formula, symmetry, system, functional, result, lab value
Cs2Al2As2S, C2/m, -, PET-OMAD-S (machine-learned potential), lowest optical phonon at the zone centre (negative if imaginary) 33.61 cm⁻¹, -
BaSi2, P4332, +2.4% biaxial strain in the (001) plane, DFT (r2SCAN), lowest optical phonon at the zone centre (negative if imaginary) 55.13 cm⁻¹, -
Co4Zn, I4/m, at 16 GPa, DFT-PBEsol, lowest optical phonon at the zone centre (negative if imaginary) 201.7 cm⁻¹, -
InMoO4F, C2/m, -3% uniaxial strain along [001], DFT (r2SCAN), lowest optical phonon at the zone centre (negative if imaginary) 22.15 cm⁻¹; mean electronic relative permittivity 2.951; long-wavelength refractive index (mean over directions) 1.718, -
ZnInGa, P4/nmm, -, DFT-PBEsol, lowest optical phonon at the zone centre (negative if imaginary) 44.25 cm⁻¹, -
CoPdNi4, Cmmm, +1.5% biaxial strain in the (001) plane, PET-OMat-S (machine-learned potential), lowest optical phonon at the zone centre (negative if imaginary) 133.5 cm⁻¹, -
SiC, Imm2, -0.8% biaxial strain in the (100) plane, DFT-PBEsol, lowest optical phonon at the zone centre (negative if imaginary) 238.3 cm⁻¹; mean lattice thermal conductivity at 300 K 214.2 W/(m K); mean lattice thermal conductivity at 300 K with a single isotope of each element 232.0 W/(m K), "unstrained SiC (α, P63mc): thermal conductivity = 490 W/(m K) (300 K)"
InAl3P3As, Amm2, at 0.5 GPa, DFT-PBEsol, lowest optical phonon at the zone centre (negative if imaginary) 52.21 cm⁻¹; mean lattice thermal conductivity at 300 K 24.19 W/(m K); mean lattice thermal conductivity at 300 K with a single isotope of each element 24.22 W/(m K), -
Ag2LaAs2, P-3m1, -, SevenNet-l3i5 (machine-learned potential), lowest optical phonon at the zone centre (negative if imaginary) 52.43 cm⁻¹, -
CaScB4, P6/mmm, -, HSEsol+SOC, lowest optical phonon at the zone centre (negative if imaginary) 211.8 cm⁻¹, -
BaSr2Y, P4/mmm, -, hybrid DFT (HSE06), lowest optical phonon at the zone centre (negative if imaginary) 50.77 cm⁻¹, -
HfSi2GeO8, Cmm2, at 1.5 GPa, DFT (r2SCAN), lowest optical phonon at the zone centre (negative if imaginary) 63.05 cm⁻¹; mean electronic relative permittivity 3.866; long-wavelength refractive index (mean over directions) 1.966, -
Mg2CdTeO6, R3, -, DFT-PBEsol, lowest optical phonon at the zone centre (negative if imaginary) 108.3 cm⁻¹; mean electronic relative permittivity 4.061; long-wavelength refractive index (mean over directions) 2.015; birefringence (extraordinary less ordinary index) -0.003, -
SnGe3O4, P1, +1.5% biaxial strain in the (001) plane, rVV10, lowest optical phonon at the zone centre (negative if imaginary) 84.55 cm⁻¹, -
Mo2CrMn3, R-3m, -0.5% biaxial strain in the (0001) plane, DFT (r2SCAN), lowest optical phonon at the zone centre (negative if imaginary) 134.2 cm⁻¹, -
WTiV2C4, Pmm2, -, SevenNet-0 (machine-learned potential), lowest optical phonon at the zone centre (negative if imaginary) 84.95 cm⁻¹, -
ordered CdSe0.25Te0.75, I-42m, -, DFT (r2SCAN), lowest optical phonon at the zone centre (negative if imaginary) 36.91 cm⁻¹, -
AlAs, P4_2/mnm, -, DFT-PBEsol, lowest optical phonon at the zone centre (negative if imaginary) 25.61 cm⁻¹; mean lattice thermal conductivity at 300 K 22.84 W/(m K); lattice thermal conductivity across the c axis at 300 K 19.46 W/(m K); lattice thermal conductivity along the c axis at 300 K 29.61 W/(m K); mean lattice thermal conductivity at 300 K with a single isotope of each element 22.84 W/(m K), "AlAs (F-43m): thermal conductivity = 91 W/(m K) (300 K, handbook value); AlAs (sphalerite, F-43m): thermal conductivity = 84 W/(m K) (300 K); AlAs (zincblende, F-43m): thermal conductivity = 91 W/(m K) (298 K)"
YScAg4, C2/m, +1.5% biaxial strain in the (010) plane, DFT-PBEsol, lowest optical phonon at the zone centre (negative if imaginary) 76.63 cm⁻¹, -
Pt2CuIn, Fm-3m, -, BEEF-vdW, lowest optical phonon at the zone centre (negative if imaginary) 85.25 cm⁻¹, -
Sc2Te3, R-3, -, DFT (r2SCAN), lowest optical phonon at the zone centre (negative if imaginary) 75.43 cm⁻¹; mean lattice thermal conductivity at 300 K 3.322 W/(m K); lattice thermal conductivity across the c axis at 300 K 3.579 W/(m K); lattice thermal conductivity along the c axis at 300 K 2.808 W/(m K); mean lattice thermal conductivity at 300 K with a single isotope of each element 3.367 W/(m K), -
MnGa2S4, I-4, "+3% biaxial strain in the (001) plane, other dimensions held", DFT-PBEsol, lowest optical phonon at the zone centre (negative if imaginary) 100.5 cm⁻¹, -
Mo2SSe2Te, R3m, -, r²SCAN+D3(BJ), lowest optical phonon at the zone centre (negative if imaginary) 27.43 cm⁻¹, -
V6PtMg, Pm-3, -, MACE-MPA-0 (machine-learned potential), lowest optical phonon at the zone centre (negative if imaginary) 65.36 cm⁻¹, -